Relaxed structures from a DFT study of B on Ta's site in LiTaO3 (R3c)

They can include metastable forms and reference structures, such as a clean host or a free molecule. Learned potentials proposed many of the starting structures, and made any amorphous part.

A periodic cell (BLi16O48Ta15), relaxed in r2SCAN with forces of up to 0.26 eV/Å left:
80
Lattice="5.1374 -8.8982 0 -5.1374 -8.8982 0 -5.1374 -2.9661 -9.201" pbc="T T T"
Li -2.581 -16.329 -9.189
Li -2.594 -7.481 -9.166
Li -5.133 -11.903 -9.133
Li -5.145 -3.134 -8.992
Ta -5.182 -14.834 -8.49
Ta -5.081 -5.963 -8.526
Ta -7.831 -10.455 -8.381
Ta -2.532 -10.39 -8.437
O -4.317 -4.503 -7.84
O -1.922 -8.815 -7.554
O -4.123 -16.098 -7.495
O -6.803 -15.017 -7.513
O -1.613 -15.012 -7.525
O -4.507 -13.294 -7.526
O -4.177 -10.624 -7.474
O -7.105 -8.89 -7.495
O -4.132 -7.333 -7.542
O -6.735 -11.713 -7.446
O -4.294 -19.525 -7.33
O -1.399 -11.545 -7.291
Li -2.525 -13.309 -6.947
Li -5.139 -8.94 -6.887
Li -5.156 -17.644 -6.823
Li -2.739 -4.411 -6.83
B -0.233 -11.17 -6.391
Ta -2.505 -16.289 -6.22
Ta -5.141 -11.903 -6.17
Ta -2.609 -7.412 -6.187
O 0.195 -12.373 -5.621
O -0.616 -10.154 -5.419
O -3.55 -17.52 -5.189
O -3.007 -14.663 -5.246
O -6.142 -13.196 -5.168
O -3.449 -12.104 -5.214
O -5.779 -10.355 -5.218
O -3.558 -8.749 -5.201
O -6.017 -7.634 -5.232
O -0.947 -7.551 -5.227
O -3.258 -5.879 -5.23
O -3.587 -3.195 -5.141
Li -2.489 -10.408 -4.655
Li 2.49 -10.354 -4.589
Li -5.067 -6.034 -4.472
Li -0.058 -5.979 -4.515
Ta -0.039 -8.917 -3.951
Ta -5.155 -8.936 -3.878
Ta -2.596 -4.498 -3.856
Ta -2.736 -13.348 -3.779
O -1.883 -11.821 -3
O -1.671 -9.142 -2.958
O -1.966 -2.93 -2.956
O -1.668 -18.003 -2.922
O -1.577 -14.634 -2.944
O -4.313 -13.565 -2.894
O 0.895 -13.603 -2.895
O -4.157 -10.247 -2.911
O 0.986 -10.189 -2.936
O -4.522 -7.382 -2.914
O 0.601 -7.364 -2.94
O -1.627 -5.842 -2.879
Li 0.009 -11.873 -2.353
Li -2.62 -7.489 -2.251
Li 2.526 -7.421 -2.294
Li -0.077 -2.979 -2.204
Ta -0.02 -14.863 -1.551
Ta -2.589 -10.413 -1.598
Ta 2.544 -10.407 -1.591
Ta -0.085 -6.06 -1.506
O -3.549 -11.838 -0.771
O -0.698 -4.486 -0.66
O -0.935 -1.766 -0.683
O -1.019 -16.195 -0.605
O -0.665 -13.332 -0.593
O 1.529 -11.725 -0.647
O -0.941 -10.594 -0.627
O -3.216 -8.877 -0.605
O 1.615 -6.217 -0.603
O 1.974 -8.917 -0.509
O -1.056 -7.327 -0.521
O -3.547 -6.187 -0.54

A periodic cell (BLi16O48Ta15, charge +2), relaxed in r2SCAN with forces of up to 0.25 eV/Å left:
80
Lattice="5.1374 -8.8982 0 -5.1374 -8.8982 0 -5.1374 -2.9661 -9.201" pbc="T T T"
Li -7.658 -16.278 -9.151
Li -5.086 -11.839 -9.131
Li -7.656 -7.433 -9.119
Ta -5.079 -14.817 -8.483
Ta -7.696 -10.386 -8.485
Ta -2.478 -10.386 -8.477
Ta -5.136 -5.905 -8.507
O -1.315 -11.7 -7.6
O -4.25 -19.642 -7.506
O -1.606 -15.017 -7.491
O -6.708 -11.686 -7.477
O -4.11 -10.648 -7.478
O -7.093 -8.851 -7.472
O -1.904 -8.855 -7.483
O -4.105 -7.177 -7.474
O -4.532 -4.248 -7.541
O -4.14 -16.11 -7.4
O -6.713 -15.039 -7.447
O -4.481 -13.338 -7.391
B 0.062 -11.865 -7.427
Li -7.71 -13.373 -7.005
Li -5.106 -8.895 -6.913
Li -2.373 -13.262 -6.776
Li 0.022 -9.042 -6.783
Ta -2.518 -16.306 -6.161
Ta -5.137 -11.822 -6.162
Ta -2.559 -7.41 -6.188
Li -5.074 -14.816 -5.495
O -3.551 -17.605 -5.163
O -3.086 -14.696 -5.208
O -6.226 -13.144 -5.211
O -0.102 -11.777 -5.165
O -5.788 -10.278 -5.221
O -3.542 -8.732 -5.202
O -0.908 -7.681 -5.193
O -6.019 -7.56 -5.174
O -3.183 -5.814 -5.223
O -1.027 -12.92 -5.149
O -3.587 -12.04 -5.075
O -0.752 -10.467 -5.101
Li 0.014 -14.655 -4.615
Li -2.598 -10.404 -4.513
Li -2.469 -19.103 -4.417
Ta -5.086 -8.858 -3.907
Ta -2.646 -13.317 -3.792
Ta 0.037 -8.833 -3.816
Ta -2.424 -4.643 -3.771
O 0.959 -13.564 -2.968
O -1.977 -2.945 -3
O -1.583 -18.019 -2.873
O -1.542 -14.612 -2.904
O -1.924 -11.795 -2.851
O 1.04 -10.232 -2.933
O -1.596 -9.081 -2.858
O -4.241 -13.516 -2.785
O -4.118 -10.149 -2.839
O -4.473 -7.391 -2.83
O 0.717 -7.402 -2.777
O -1.559 -5.895 -2.77
Li 0.029 -11.877 -2.493
Li -2.463 -16.307 -2.29
Li -5.157 -11.793 -2.32
Li -2.574 -7.502 -2.191
Ta 0.029 -14.767 -1.582
Ta 2.544 -10.405 -1.58
Ta -2.489 -10.385 -1.547
Ta 0.084 -5.953 -1.485
Li -5.11 -8.899 -1.039
O -0.994 -16.128 -0.666
O -0.89 -1.741 -0.694
O -0.626 -13.269 -0.592
O 1.616 -11.739 -0.576
O 1.975 -8.886 -0.566
O -3.173 -8.806 -0.634
O -3.511 -11.658 -0.524
O -0.872 -10.534 -0.536
O -0.958 -7.243 -0.504
O -3.494 -6.106 -0.547
O 1.709 -6.128 -0.523
O -0.607 -4.422 -0.525

A periodic cell (BLi38O114Ta37, charge +2), relaxed in r2SCAN:
190
Lattice="7.706 10.3812 4.6005 12.8434 -1.483 -4.6005 -5.1374 11.8642 -4.6005" pbc="T T T"
O 6.356 10.533 -7.682
O 8.279 9.097 -7.627
B 7.728 10.365 -7.59
O 8.555 11.476 -7.609
Li 10.206 8.864 -7.003
Li 5.337 9.03 -6.79
Li 7.671 13.077 -6.782
Ta 10.278 5.965 -6.192
Ta 2.582 10.362 -6.179
Ta 10.225 14.8 -6.17
O 9.602 7.59 -5.286
O 12.176 3.038 -5.244
O 9.263 4.654 -5.228
O 6.805 5.738 -5.221
O 11.892 5.764 -5.196
O 4.602 7.525 -5.221
O 1.564 9.043 -5.226
O 11.706 9.126 -5.23
O 6.706 9.294 -5.162
O -0.903 10.175 -5.237
O 4.186 10.18 -5.17
O 1.917 11.905 -5.239
O 12.19 11.926 -5.226
O 9.233 13.445 -5.229
O 4.101 13.486 -5.231
O 6.763 14.475 -5.237
O 11.895 14.6 -5.228
O 9.621 16.331 -5.204
O 11.836 17.915 -5.229
O 6.944 11.734 -5.136
O 7.615 10.426 -5.006
Li 10.257 2.984 -4.6
Li 2.589 7.408 -4.574
Li 12.908 7.361 -4.55
Li 7.705 7.537 -4.635
Li 0.011 11.847 -4.605
Li 7.708 16.281 -4.553
Li 12.819 16.288 -4.624
Li 5.065 11.838 -4.541
Li 10.357 12.016 -4.449
Ta 10.3 0.002 -3.957
Ta -2.565 13.321 -3.955
Ta 15.376 17.803 -3.953
Ta 7.704 4.448 -3.888
Ta 12.826 4.418 -3.867
Ta 0.011 8.9 -3.881
Ta 2.541 13.338 -3.888
Ta 12.863 13.368 -3.883
Ta 10.353 8.724 -3.792
Ta 5.083 8.925 -3.809
Ta 7.693 13.339 -3.841
Ta 10.306 17.778 -3.849
O 8.626 8.664 -2.975
O 10.841 10.409 -3.02
O 8.709 -0.275 -2.92
O 5.77 1.517 -2.941
O 10.929 1.493 -2.939
O 3.57 3.112 -2.947
O 8.71 3.102 -2.944
O 13.815 3.108 -2.908
O 6.056 4.237 -2.925
O 11.183 4.217 -2.912
O 3.205 5.991 -2.941
O 8.364 5.952 -2.903
O 13.491 5.96 -2.915
O 11.267 7.452 -2.871
O 0.984 7.563 -2.92
O 6.14 7.585 -2.929
O -1.651 8.704 -2.939
O 3.442 8.708 -2.895
O 13.722 8.657 -2.942
O 0.625 10.426 -2.907
O 5.752 10.436 -2.864
O 16.043 10.425 -2.929
O -1.611 12.003 -2.932
O 3.546 12.033 -2.907
O 8.713 11.996 -2.945
O 13.847 12.025 -2.927
O 0.884 13.136 -2.93
O 6.039 13.149 -2.889
O 11.201 13.127 -2.932
O 16.331 13.154 -2.906
O -2.005 14.821 -2.917
O 3.193 14.875 -2.929
O 8.347 14.853 -2.912
O 13.503 14.897 -2.926
O 0.988 16.468 -2.923
O 6.148 16.458 -2.932
O 11.293 16.454 -2.902
O 16.402 16.573 -2.914
O 3.482 17.583 -2.938
O 8.638 17.573 -2.926
O 13.774 17.627 -2.922
O 10.945 19.295 -2.889
Li 7.713 10.35 -2.487
Li 7.702 1.455 -2.271
Li -0.022 5.931 -2.281
Li 5.126 5.938 -2.281
Li 15.425 5.88 -2.301
Li 12.826 10.366 -2.292
Li -0.045 14.836 -2.264
Li 5.128 14.837 -2.282
Li 10.276 14.839 -2.265
Li 15.432 14.862 -2.259
Li 7.731 19.273 -2.255
Li 10.259 5.835 -2.202
Li 2.53 10.392 -2.235
Ta 10.259 2.913 -1.607
Ta 0.003 3.004 -1.618
Ta 5.134 2.962 -1.606
Ta 2.535 7.393 -1.569
Ta 7.698 7.382 -1.595
Ta 17.935 7.386 -1.611
Ta -0.042 11.884 -1.598
Ta 5.109 11.887 -1.561
Ta 10.275 11.856 -1.591
Ta 15.404 11.866 -1.593
Ta 2.564 16.308 -1.605
Ta 7.698 16.328 -1.574
Ta 12.875 16.338 -1.586
Ta 5.167 20.736 -1.613
Ta 12.92 7.37 -1.529
O 1.928 0.05 -0.706
O 19.526 10.546 -0.721
O 11.932 11.617 -0.676
O 1.645 20.537 -0.708
O 4.12 1.627 -0.627
O 6.767 2.749 -0.631
O 1.619 2.767 -0.612
O 4.473 4.475 -0.636
O 9.662 4.463 -0.63
O 1.539 6.075 -0.618
O 6.691 6.078 -0.636
O 11.868 6.068 -0.603
O 4.195 7.186 -0.635
O 9.353 7.19 -0.631
O 14.54 7.213 -0.595
O 1.912 8.933 -0.618
O 7.05 8.929 -0.643
O 12.212 8.917 -0.648
O 17.331 8.913 -0.623
O 9.286 10.516 -0.639
O 14.427 10.529 -0.629
O 4.106 10.551 -0.606
O 1.589 11.633 -0.616
O 17.067 11.642 -0.623
O 6.764 11.688 -0.607
O 4.459 13.417 -0.606
O 9.639 13.376 -0.633
O 14.77 13.393 -0.625
O 1.56 14.997 -0.624
O 6.689 15.011 -0.619
O 11.856 15.022 -0.62
O 4.201 16.131 -0.627
O 9.357 16.095 -0.639
O 1.914 17.855 -0.625
O 7.056 17.852 -0.63
O 4.148 19.45 -0.62
Li 7.708 4.436 0.013
Li 5.108 8.87 0.004
Li 10.299 8.88 0.028
Li 2.541 13.335 0.024
Li 12.842 13.335 0.01
Li 7.692 13.379 0.02
Li 5.133 17.821 0.036
Li 2.553 4.432 0.055
Li 15.441 8.905 0.055
Ta 7.695 10.373 0.625
Ta 5.107 5.907 0.707
Ta 10.272 5.91 0.707
Ta 2.544 10.382 0.716
Ta 12.861 10.358 0.699
Ta 10.291 14.838 0.699
Ta 5.117 14.855 0.71
O 5.745 7.449 1.643
O 11.204 10.147 1.631
O 6.141 13.543 1.649
O 3.468 5.669 1.67
O 10.916 7.452 1.657
O 3.549 9.046 1.667
O 13.871 9.049 1.662
O 8.68 9.091 1.702
O 6.093 10.162 1.702
O 8.325 11.872 1.699
O 8.63 14.622 1.651
O 5.741 16.405 1.687
Li 10.267 11.829 2.228
Li 5.155 11.876 2.249
Li 7.677 7.427 2.257
Li 7.699 10.378 3.428

A periodic cell (BLi16O48Ta15, charge +1, atomic moments summing to 0.9 μB), relaxed in r2SCAN with forces of up to 0.45 eV/Å left:
80
Lattice="5.1374 -8.8982 0 -5.1374 -8.8982 0 -5.1374 -2.9661 -9.201" pbc="T T T"
Li -7.657 -16.259 -9.129
Li -5.091 -11.879 -9.127
Li -7.663 -7.431 -9.146
Ta -5.08 -14.829 -8.462
Ta -5.139 -5.946 -8.547
Ta -7.731 -10.415 -8.422
Ta -2.483 -10.37 -8.445
O -4.565 -4.271 -7.676
O -1.345 -11.683 -7.577
O -4.116 -16.143 -7.474
O -6.761 -15.019 -7.539
O -1.628 -15.038 -7.546
O -4.458 -13.296 -7.479
O -6.696 -11.721 -7.458
O -4.114 -10.617 -7.472
O -7.093 -8.886 -7.456
O -1.892 -8.822 -7.473
O -4.107 -7.172 -7.498
O -4.223 -19.697 -7.408
Li -7.761 -13.396 -7.085
B 0.022 -11.927 -7.143
Li -5.091 -8.875 -6.851
Li -2.441 -13.308 -6.842
Li 0 -9.115 -6.756
Ta -2.536 -16.286 -6.169
Ta -5.113 -11.865 -6.157
Ta -2.513 -7.356 -6.178
O 0.004 -12.196 -5.587
O -0.944 -13.169 -5.362
O -3.204 -5.723 -5.284
O -3.086 -14.695 -5.203
O -3.471 -12.06 -5.171
O -5.729 -10.302 -5.221
O -0.742 -10.076 -5.185
O -3.538 -8.66 -5.209
O -6.022 -7.592 -5.208
O -3.54 -17.545 -5.149
O -6.144 -13.145 -5.147
O -0.929 -7.451 -5.138
Li -2.536 -10.371 -4.655
Li -5.093 -5.912 -4.558
Li -4.996 -14.845 -4.525
Li -2.457 -19.06 -4.437
Ta -5.077 -8.868 -3.883
Ta -0.057 -8.919 -3.917
Ta -2.623 -13.302 -3.801
Ta -2.473 -4.597 -3.794
O -2.024 -2.891 -3.06
O 0.937 -13.538 -2.953
O -1.605 -17.994 -2.919
O -1.539 -14.616 -2.915
O -4.218 -13.506 -2.86
O -1.857 -11.773 -2.933
O -4.101 -10.181 -2.892
O 1.009 -10.189 -2.915
O -4.457 -7.341 -2.892
O 0.673 -7.276 -2.873
O -1.625 -9.017 -2.802
O -1.583 -5.825 -2.781
Li -2.52 -16.299 -2.359
Li 0.044 -11.853 -2.347
Li -0.044 -2.904 -2.29
Li -2.587 -7.464 -2.141
Ta 0.021 -14.789 -1.572
Ta -2.496 -10.37 -1.578
Ta 2.531 -10.368 -1.596
Ta 0.084 -6.029 -1.489
O -0.913 -1.751 -0.744
O -0.983 -16.132 -0.648
O -0.615 -13.276 -0.608
O -3.523 -11.677 -0.599
O 1.594 -11.715 -0.614
O -0.88 -10.564 -0.581
O 1.974 -8.851 -0.575
O -3.178 -8.835 -0.598
O -0.616 -4.416 -0.607
Li -5.131 -8.95 -0.491
O -0.965 -7.259 -0.491
O -3.497 -6.152 -0.544
O 1.712 -6.112 -0.523

A periodic cell (BLi16O48Ta15, charge +3, atomic moments summing to 0.9 μB), relaxed in r2SCAN with forces of up to 0.25 eV/Å left:
80
Lattice="5.1374 -8.8982 0 -5.1374 -8.8982 0 -5.1374 -2.9661 -9.201" pbc="T T T"
Li -7.657 -16.263 -9.139
Li -2.556 -16.323 -9.117
Li -5.069 -11.86 -9.122
Ta -5.09 -14.811 -8.499
Ta -7.692 -10.391 -8.494
Ta -2.488 -10.375 -8.483
Ta -5.136 -5.898 -8.501
B 0.055 -11.859 -7.551
O -1.324 -11.72 -7.609
O -4.518 -4.227 -7.58
O -4.278 -19.632 -7.532
O -1.6 -14.996 -7.47
O -6.722 -11.689 -7.462
O -4.106 -10.652 -7.476
O -7.105 -8.855 -7.476
O -1.882 -8.87 -7.463
O -4.091 -7.161 -7.475
O -4.125 -16.093 -7.419
O -6.703 -15.043 -7.442
O -4.491 -13.33 -7.411
Li -7.709 -13.377 -7
Li -5.068 -17.837 -6.876
Li -5.102 -8.893 -6.914
Li -2.475 -13.269 -6.849
Ta -2.516 -16.303 -6.171
Ta -5.142 -11.826 -6.164
Ta -2.551 -7.414 -6.181
Li -5.087 -14.81 -5.577
O -3.572 -17.615 -5.184
O -3.101 -14.707 -5.204
O -6.205 -13.15 -5.201
O -5.78 -10.285 -5.22
O -3.543 -8.735 -5.21
O -0.894 -7.686 -5.193
O -6.02 -7.567 -5.185
O -3.166 -5.819 -5.207
O -0.906 -12.933 -5.107
O -3.552 -12.072 -5.11
O -0.122 -11.801 -4.981
O -0.795 -10.634 -5.04
Li 0.06 -14.749 -4.551
Li -2.688 -10.406 -4.465
Li -2.47 -19.11 -4.424
Ta -5.096 -8.856 -3.92
Ta -2.714 -13.343 -3.769
Ta 0.086 -8.741 -3.777
Ta -2.403 -4.649 -3.758
O 0.975 -13.555 -2.955
O -1.975 -2.94 -3.005
O -1.577 -18.014 -2.873
O -1.539 -14.602 -2.922
O -1.936 -11.813 -2.869
O 1.041 -10.21 -2.944
O -4.108 -10.144 -2.86
O -1.571 -9.105 -2.905
O -4.481 -7.377 -2.854
O -4.271 -13.498 -2.757
O 0.762 -7.356 -2.756
O -1.547 -5.908 -2.749
Li -2.422 -16.297 -2.265
Li 0.035 -11.864 -2.337
Li -5.177 -11.753 -2.316
Li -2.586 -7.522 -2.229
Ta 0.033 -14.763 -1.586
Ta -2.495 -10.395 -1.561
Ta 2.546 -10.399 -1.585
Ta 0.058 -5.933 -1.43
Li -5.11 -8.892 -1.094
O -1 -16.122 -0.676
O -3.16 -8.803 -0.659
O -0.89 -1.742 -0.701
O -0.633 -13.262 -0.602
O 1.604 -11.735 -0.595
O -0.866 -10.541 -0.564
O 1.98 -8.881 -0.569
O -3.517 -11.655 -0.539
O -0.943 -7.26 -0.487
O -3.5 -6.112 -0.548
O 1.702 -6.106 -0.5
O -0.636 -4.419 -0.497

A periodic cell (BLi38O114Ta37, charge +3, atomic moments summing to 0.9 μB), relaxed in r2SCAN with forces of up to 0.12 eV/Å left:
190
Lattice="7.706 10.3812 4.6005 12.8434 -1.483 -4.6005 -5.1374 11.8642 -4.6005" pbc="T T T"
O 6.341 10.523 -7.664
O 8.285 9.125 -7.64
B 7.717 10.383 -7.634
O 8.526 11.504 -7.615
Li 10.221 8.867 -7.011
Li 5.217 8.987 -6.87
Li 7.74 13.264 -6.924
Ta 10.28 5.984 -6.18
Ta 2.57 10.399 -6.179
Ta 10.234 14.806 -6.167
O 9.605 7.605 -5.264
O 12.171 3.042 -5.224
O 9.267 4.668 -5.216
O 6.82 5.748 -5.205
O 11.888 5.771 -5.173
O 4.616 7.541 -5.235
O 1.555 9.06 -5.226
O 11.72 9.128 -5.207
O -0.906 10.186 -5.213
O 4.204 10.166 -5.181
O 1.913 11.914 -5.219
O 12.19 11.938 -5.212
O 9.213 13.428 -5.24
O 4.096 13.489 -5.218
O 6.775 14.468 -5.226
O 11.884 14.611 -5.209
O 9.601 16.328 -5.184
O 11.839 17.917 -5.215
O 6.823 9.281 -5.131
O 6.902 11.565 -5.076
O 7.589 10.403 -5.007
Li 10.263 3.005 -4.595
Li 12.906 7.395 -4.577
Li 0.002 11.855 -4.58
Li 7.673 16.303 -4.572
Li 12.847 16.293 -4.6
Li 7.746 7.443 -4.531
Li 4.974 11.833 -4.473
Li 10.366 12.035 -4.417
Ta 10.301 0.017 -3.952
Ta 7.716 4.441 -3.875
Ta 0.036 8.9 -3.853
Ta -2.563 13.325 -3.948
Ta 2.529 13.362 -3.872
Ta 12.863 13.367 -3.879
Ta 10.3 17.773 -3.871
Ta 15.381 17.817 -3.947
Ta 12.819 4.443 -3.847
Ta 10.355 8.74 -3.77
Ta 4.993 8.911 -3.784
Ta 7.746 13.406 -3.809
O 8.627 8.7 -2.953
O 10.851 10.427 -3.008
O 8.71 -0.273 -2.908
O 5.771 1.528 -2.928
O 10.943 1.486 -2.912
O 3.575 3.133 -2.939
O 8.721 3.104 -2.93
O 13.805 3.111 -2.893
O 6.068 4.244 -2.905
O 11.183 4.218 -2.892
O 3.217 5.981 -2.871
O 8.357 5.978 -2.91
O 13.494 5.965 -2.885
O 6.139 7.606 -2.944
O -1.644 8.719 -2.918
O 13.717 8.668 -2.925
O 0.627 10.442 -2.896
O 5.75 10.425 -2.884
O 16.035 10.438 -2.92
O -1.623 12.011 -2.911
O 3.549 12.042 -2.91
O 8.711 11.993 -2.947
O 13.843 12.041 -2.907
O 0.878 13.148 -2.915
O 6.063 13.12 -2.935
O 11.196 13.14 -2.927
O 16.328 13.155 -2.91
O -2.015 14.825 -2.901
O 3.196 14.882 -2.912
O 8.381 14.87 -2.887
O 13.499 14.918 -2.929
O 0.994 16.484 -2.913
O 6.168 16.462 -2.933
O 16.405 16.592 -2.9
O 3.49 17.587 -2.924
O 8.661 17.597 -2.865
O 13.774 17.64 -2.919
O 11.259 7.46 -2.845
O 0.952 7.574 -2.846
O 3.434 8.756 -2.817
O 11.267 16.492 -2.839
O 10.927 19.263 -2.837
Li 7.699 1.469 -2.272
Li -0.041 5.938 -2.256
Li 5.135 5.944 -2.259
Li 15.423 5.89 -2.306
Li 7.696 10.368 -2.288
Li 12.824 10.381 -2.286
Li -0.036 14.849 -2.27
Li 5.13 14.826 -2.27
Li 15.452 14.858 -2.263
Li 7.726 19.301 -2.278
Li 10.247 5.839 -2.188
Li 2.514 10.428 -2.2
Li 10.313 14.837 -2.208
Ta 10.26 2.912 -1.584
Ta -0.002 3.022 -1.606
Ta 5.128 2.977 -1.6
Ta 2.517 7.384 -1.557
Ta 7.69 7.399 -1.59
Ta 17.938 7.399 -1.598
Ta -0.045 11.889 -1.58
Ta 5.114 11.883 -1.567
Ta 10.271 11.872 -1.577
Ta 15.405 11.868 -1.585
Ta 2.565 16.321 -1.594
Ta 12.909 16.328 -1.58
Ta 5.179 20.74 -1.592
Ta 12.913 7.388 -1.519
Ta 7.669 16.356 -1.547
Li 10.314 17.799 -0.826
O 1.925 0.061 -0.7
O 19.524 10.55 -0.708
O 11.929 11.628 -0.664
O 1.646 20.554 -0.699
O 4.113 1.635 -0.617
O 1.612 2.774 -0.6
O 6.764 2.757 -0.617
O 4.476 4.477 -0.613
O 9.668 4.464 -0.612
O 1.535 6.074 -0.587
O 6.681 6.099 -0.631
O 11.867 6.083 -0.587
O 4.181 7.192 -0.605
O 9.342 7.19 -0.619
O 14.536 7.228 -0.578
O 1.913 8.937 -0.585
O 7.048 8.947 -0.639
O 12.208 8.927 -0.628
O 17.325 8.916 -0.602
O 9.278 10.53 -0.632
O 14.423 10.544 -0.618
O 4.108 10.572 -0.595
O 1.589 11.643 -0.606
O 6.776 11.681 -0.622
O 17.069 11.655 -0.608
O 4.483 13.425 -0.624
O 9.651 13.391 -0.624
O 14.777 13.408 -0.616
O 1.558 15.011 -0.611
O 6.693 15.007 -0.613
O 11.862 15.046 -0.599
O 4.205 16.137 -0.618
O 9.351 16.103 -0.633
O 1.919 17.869 -0.615
O 7.039 17.854 -0.589
O 4.15 19.459 -0.61
Li 7.694 4.448 0.02
Li 5.106 8.877 0.014
Li 10.291 8.889 0.04
Li 2.56 13.347 0.029
Li 12.837 13.349 0.024
Li 7.701 13.377 0.034
Li 2.544 4.441 0.051
Li 15.43 8.927 0.059
Li 5.128 17.835 0.066
Ta 5.102 5.922 0.717
Ta 10.271 5.926 0.715
Ta 2.54 10.383 0.727
Ta 7.7 10.379 0.655
Ta 12.853 10.379 0.705
Ta 5.117 14.864 0.719
Ta 10.294 14.879 0.723
O 11.204 10.156 1.648
O 3.462 5.671 1.694
O 5.744 7.457 1.661
O 10.923 7.459 1.671
O 3.551 9.06 1.685
O 8.683 9.095 1.709
O 13.884 9.068 1.662
O 6.088 10.172 1.711
O 8.319 11.881 1.71
O 6.137 13.549 1.661
O 8.629 14.629 1.662
O 5.736 16.413 1.697
Li 7.675 7.436 2.269
Li 10.267 11.841 2.262
Li 5.155 11.886 2.263
Li 7.704 10.388 3.441

A periodic cell (BLi16O48Ta15, charge +4), relaxed in HSE06 with forces of up to 0.23 eV/Å left:
80
Lattice="5.1374 -8.8982 0 -5.1374 -8.8982 0 -5.1374 -2.9661 -9.201" pbc="T T T"
Li -7.661 -16.253 -9.136
Li -2.583 -16.316 -9.127
Li -5.058 -11.885 -9.135
Ta -5.108 -14.811 -8.503
Ta -7.692 -10.398 -8.489
Ta -2.501 -10.362 -8.481
Ta -5.134 -5.897 -8.496
O -4.297 -19.634 -7.561
B 0.044 -11.855 -7.609
O -1.328 -11.717 -7.592
O -4.529 -4.208 -7.609
O -4.092 -10.664 -7.463
O -7.139 -8.862 -7.468
O -4.074 -7.124 -7.467
O -4.108 -16.065 -7.433
O -6.693 -15.054 -7.436
O -1.581 -14.983 -7.443
O -4.526 -13.315 -7.437
O -6.74 -11.678 -7.435
O -1.882 -8.88 -7.441
Li -5.057 -17.778 -6.979
Li -7.71 -13.391 -7.009
Li -2.567 -13.291 -6.989
Li -5.098 -8.889 -6.908
Ta -2.517 -16.3 -6.174
Ta -5.154 -11.832 -6.168
Ta -2.543 -7.419 -6.172
Li -5.105 -14.816 -5.609
O -3.587 -17.594 -5.18
O -3.123 -14.723 -5.186
O -6.186 -13.145 -5.178
O -5.756 -10.295 -5.211
O -3.546 -8.716 -5.203
O -0.889 -7.682 -5.176
O -6.031 -7.587 -5.191
O -3.127 -5.822 -5.184
O -0.736 -12.904 -5.087
O -3.533 -12.116 -5.138
O -0.114 -11.829 -4.999
O -0.79 -10.791 -4.989
Li -2.773 -10.425 -4.46
Li -5.005 -5.977 -4.476
Li -2.459 -19.091 -4.42
Ta -5.108 -8.861 -3.92
Ta -2.804 -13.375 -3.751
Ta 0.129 -8.666 -3.746
Ta -2.378 -4.653 -3.732
O -1.533 -14.557 -2.956
O 0.994 -13.557 -2.952
O 1.051 -10.177 -2.958
O -1.987 -2.939 -2.996
O -1.566 -18.015 -2.871
O -1.946 -11.818 -2.942
O -4.1 -10.134 -2.87
O -1.532 -9.132 -2.941
O -4.503 -7.364 -2.87
O -4.304 -13.479 -2.719
O 0.788 -7.308 -2.726
O -1.54 -5.906 -2.713
Li -2.399 -16.294 -2.26
Li -5.195 -11.723 -2.304
Li -2.599 -7.543 -2.273
Li 0.048 -11.856 -2.238
Ta 0.034 -14.76 -1.581
Ta -2.499 -10.397 -1.578
Ta 2.547 -10.391 -1.586
Ta 0.039 -5.93 -1.378
Li -5.113 -8.889 -1.107
O -1.016 -16.097 -0.686
O -3.128 -8.806 -0.685
O -0.899 -1.751 -0.701
O -0.624 -13.259 -0.606
O 1.59 -11.71 -0.6
O -3.52 -11.642 -0.56
O -0.874 -10.565 -0.593
O 2 -8.878 -0.563
O -0.938 -7.263 -0.457
O -3.517 -6.128 -0.544
O 1.685 -6.096 -0.465
O -0.644 -4.42 -0.462

A periodic cell (BLi16O48Ta15, charge +2), relaxed in HSE06 with forces of up to 0.24 eV/Å left:
80
Lattice="5.1374 -8.8982 0 -5.1374 -8.8982 0 -5.1374 -2.9661 -9.201" pbc="T T T"
Li -7.656 -16.279 -9.155
Li -5.085 -11.842 -9.137
Li -7.658 -7.435 -9.127
Ta -5.082 -14.818 -8.482
Ta -7.697 -10.389 -8.489
Ta -2.479 -10.388 -8.48
Ta -5.136 -5.91 -8.51
O -1.304 -11.697 -7.62
O -4.541 -4.244 -7.559
O -4.251 -19.656 -7.527
O -1.59 -15.023 -7.482
B 0.065 -11.871 -7.474
O -6.711 -11.668 -7.471
O -4.099 -10.667 -7.475
O -7.12 -8.851 -7.472
O -1.92 -8.865 -7.476
O -4.094 -7.16 -7.473
O -4.132 -16.087 -7.396
O -6.706 -15.051 -7.445
O -4.508 -13.337 -7.392
Li -7.706 -13.375 -7.014
Li -5.112 -8.895 -6.917
Li -2.349 -13.259 -6.767
Li 0.01 -9.071 -6.774
Ta -2.523 -16.307 -6.158
Ta -5.14 -11.824 -6.16
Ta -2.554 -7.41 -6.188
Li -5.072 -14.817 -5.513
O -3.559 -17.59 -5.159
O -3.077 -14.697 -5.204
O -6.236 -13.132 -5.209
O -5.771 -10.281 -5.217
O -3.548 -8.714 -5.199
O -0.913 -7.693 -5.192
O -6.031 -7.575 -5.175
O -3.164 -5.821 -5.215
O -1.024 -12.869 -5.119
O -3.602 -12.061 -5.074
O -0.118 -11.772 -5.142
O -0.744 -10.492 -5.08
Li 0.014 -14.643 -4.632
Li -2.598 -10.415 -4.526
Li -2.459 -19.084 -4.417
Ta -5.084 -8.858 -3.901
Ta -2.648 -13.321 -3.787
Ta 0.036 -8.829 -3.81
Ta -2.418 -4.646 -3.764
O 0.964 -13.574 -2.969
O -1.992 -2.95 -2.994
O -1.572 -18.026 -2.869
O -1.541 -14.599 -2.899
O 1.051 -10.215 -2.931
O -1.584 -9.089 -2.852
O -4.225 -13.523 -2.772
O -1.947 -11.796 -2.837
O -4.114 -10.136 -2.837
O -4.489 -7.392 -2.828
O 0.702 -7.403 -2.773
O -1.554 -5.878 -2.758
Li 0.028 -11.875 -2.54
Li -2.46 -16.311 -2.301
Li -5.156 -11.789 -2.325
Li -2.577 -7.508 -2.202
Ta 0.029 -14.768 -1.579
Ta 2.548 -10.405 -1.576
Ta -2.49 -10.389 -1.54
Ta 0.086 -5.955 -1.485
Li -5.109 -8.897 -1.052
O -1.002 -16.115 -0.67
O -0.893 -1.754 -0.698
O -0.612 -13.274 -0.584
O 1.614 -11.721 -0.568
O 1.989 -8.89 -0.566
O -3.163 -8.8 -0.64
O -3.502 -6.115 -0.552
O -3.512 -11.642 -0.519
O -0.882 -10.54 -0.532
O -0.959 -7.228 -0.498
O 1.697 -6.144 -0.518
O -0.59 -4.424 -0.522
